- Ti₂SiGe in Pmmm: DFT-r2SCAN mean density of states in a window of roughly ±0.2 eV centred on E_F 0.540 states/eV per atom
- GaAlB₂N₄ in Cm, (100) in-plane biaxial strain of -3%: DFT-r2SCAN calculated smallest direct gap 4.446 eV
- orthorhombic MgSiN₂ in Pna2₁: DFT-PBEsol (remark: without LO-TO splitting) maximum zone-center phonon frequency (no LO-TO splitting) 949 1/cm; vs experiment: highest zone-centre phonon 1026 cm⁻¹ (wurtzite-derived orthorhombic, powder, Raman)
- Li₂BiNbO₆ in Amm2, uniaxial strain ε = -1.5% along [010]: LAK (remark: doubtful) electron effective mass m* 0.69 m0
- half-Heusler LuAuSn: MACE-MPA-0 (machine-learned potential) (remark: without LO-TO splitting) maximum zone-center phonon frequency (no LO-TO splitting) 141 1/cm
- Ni7Al2Ga2 in P-6m2, -1% biaxial strain in the (0001) plane: PET-OMat-S (machine-learned potential) strain energy per atom 2.883 meV atom⁻¹, average in-plane stress (tensile positive) -3.796 GPa
- SnGe₇ in R3m, (0001) in-plane biaxial strain of -1.5%: DFT-PBEsol calculated energy band gap 0.0 eV; vs experiment: SnGe7 (alloy, Fd-3m): band gap 0.44 eV (film, 295 K, micro-photoluminescence peak of the direct band-edge emission)
- CSi3 in R3m: DFT-PBE crystal density 2.683 g/cm^3, nearest-neighbor distance averaged over all atoms 2.035 Å, lattice constant a 3.411 Å, unit cell dimension c 17.74 Å, mean C-site bond distance (CN = 4) 2.015 Å